As measured, Al0.75Ga0.25N (alloy, wurtzite, P63mc) has a band gap of 5.25 eV (film, 300 K, deep-UV photoluminescence).
Q: What does HSE give for Al3GaN4 (space group Cm)?
A: The theoretical electronic band gap is 4.68 eV.

Task: estimate the GGA-PBE result for KNaAu4 (space group P63mc).
Answer: average volume per atom 22.3 Å³/atom